{"formula": "CuZrCl6", "sg": "C2", "xc": "r²SCAN+rVV10", "largest atomic moment [μB]": 0.58, "magnetisation [T]": 0.00, "lead of parallel spins over the best other order [meV per magnetic atom]": -2}
{"formula": "Li2Pt", "sg": "P63/mmc", "xc": "r²SCAN", "net moment [μB per atom]": 0.00}
{"formula": "chromium thiophosphate (CrPS4)", "sg": "C2/m", "xc": "HSE06", "calculated least direct gap [eV]": 2.21, "experiment": "optical gap 1.4 eV (optical absorption edge)"}
{"formula": "NiAs2O6", "sg": "P-31m", "xc": "HSE06", "calculated least direct gap [eV]": 4.72}
{"formula": "CsCeCuSe3", "sg": "Cmcm", "xc": "r²SCAN", "volume [Å³ per atom]": 30.1}
{"formula": "NbTe3", "sg": "P21/m", "xc": "rev-vdW-DF2", "energy of formation [eV per atom]": -0.31}
{"formula": "cesium auride (CsAu)", "sg": "P4_2/nmc", "xc": "r²SCAN", "density [g/cm³]": 6.77, "cohesive energy [eV/atom]": 2.38, "experiment": "CsAu (CsCl type, Pm-3m): density 7.065 g/cm³"}
{"formula": "Li2NiGa2", "sg": "R3m", "xc": "r²SCAN", "net moment [μB per atom]": 0.00}
{"formula": "Pt3B2", "sg": "P6_3/mmc", "case": "spin-unpolarized", "xc": "r²SCAN", "volume [Å³ per atom]": 12.3}
{"formula": "Ba3MgSi2O8", "sg": "P-3m1", "xc": "r²SCAN", "net moment [μB per atom]": 0.00}
{"formula": "Ba7O4I6", "sg": "C2/m", "xc": "r²SCAN+rVV10", "energy of formation [eV per atom]": -2.45}
{"formula": "Li7N2Cl", "sg": "Cmmm", "xc": "r²SCANh", "calculated least direct gap [eV]": 3.19, "density [g/cm³]": 1.61, "energy above competing phases [meV/atom]": 87}
{"formula": "RbBe2F5", "sg": "P321", "xc": "r²SCAN+rVV10", "density [g/cm³]": 2.99, "energy above competing phases [meV/atom]": 5, "cohesive energy [eV/atom]": 5.09}
{"formula": "BaCuSe2", "sg": "Cmce", "xc": "HSE06", "calculated band gap [eV]": 0.85}
{"formula": "(H3O)2NaAl3F12", "sg": "R-3m", "xc": "r²SCAN+rVV10", "net moment [μB per atom]": 0.00}
{"formula": "europium orthosilicate (Eu2SiO4)", "sg": "Fddd", "xc": "r²SCAN+U, with Eu²⁺ and U = 5 eV", "position of the lowest empty 4f level by r2SCAN+U [eV]": 12.7, "position of the highest filled 4f level by r2SCAN+U [eV]": 2.3}
{"formula": "Cs2CuO2", "sg": "I4/mmm", "xc": "HSE06", "volume [Å³ per atom]": 26.9, "experiment": "volume 23.03 Å³/atom (diffraction)"}
{"formula": "RbKMg2H6", "sg": "P4/mmm", "xc": "HSE06", "volume [Å³ per atom]": 13.3}
{"formula": "Zr2Ti2Cu3", "sg": "P6/mmm", "xc": "PBEsol", "net moment [μB per atom]": 0.00}
{"formula": "Li4CrO4", "sg": "Cmcm", "xc": "r²SCAN", "remark": "the magnetic order is undecided", "net moment [μB per atom]": 0.00}
{"formula": "manganese monofluoride (MnF)", "sg": "R-3m", "xc": "r²SCAN+U", "volume [Å³ per atom]": 14.4}
{"formula": "Zn3SiAs2Te2", "sg": "P-4m2", "xc": "r²SCAN+rVV10", "bulk modulus [GPa]": 64}
{"formula": "MgTa3H5", "sg": "Cm", "case": "compare: mixture", "xc": "LDA against the same mixture", "energy in LDA above the mixture of its competing phases [meV per atom]": -9}
{"formula": "lithium manganese(III) oxide (LiMnO2)", "sg": "P-1", "xc": "r²SCAN+U+rVV10", "largest atomic moment [μB]": 3.22, "magnetisation [T]": 0.00, "lead of parallel spins over the best other order [meV per magnetic atom]": -69, "experiment": "LiMnO2 (Pmmn): ordered moment 3.69 μB (for Mn, at 11 K, by neutron diffraction, on a powder)"}
{"formula": "Nb5C3Te4", "sg": "P-3m1", "xc": "PBE", "energy of formation [eV per atom]": -0.49}
{"formula": "BaYMn2O5", "sg": "P4/nmm", "xc": "r²SCAN+U", "net moment [μB per atom]": 0.00, "experiment": "saturation moment per atom 0.1056 μB (powder, magnetization)"}
{"formula": "Ir3BeB2", "sg": "P6_3/mmc", "xc": "r²SCAN", "volume [Å³ per atom]": 10.7}
{"formula": "Ca2Pt2Zn", "sg": "Cmmm", "xc": "r²SCAN", "net moment [μB per atom]": 0.00}
{"formula": "Cu2ZnB2S5", "sg": "C2", "xc": "HSE06", "calculated least direct gap [eV]": 2.43, "density [g/cm³]": 3.61, "energy above competing phases [meV/atom]": 92}
{"formula": "gadolinium cuprate (Gd2CuO4)", "sg": "Cmce", "xc": "r²SCAN", "energy of formation [eV per atom]": -2.88}
{"formula": "actinium oxybromide (AcOBr)", "sg": "P4/nmm", "xc": "r²SCAN+rVV10", "volume [Å³ per atom]": 23.0, "experiment": "volume 22.62 Å³/atom (diffraction)"}
{"formula": "ThSiF8", "sg": "Amm2", "xc": "r²SCAN+rVV10", "volume [Å³ per atom]": 14.2}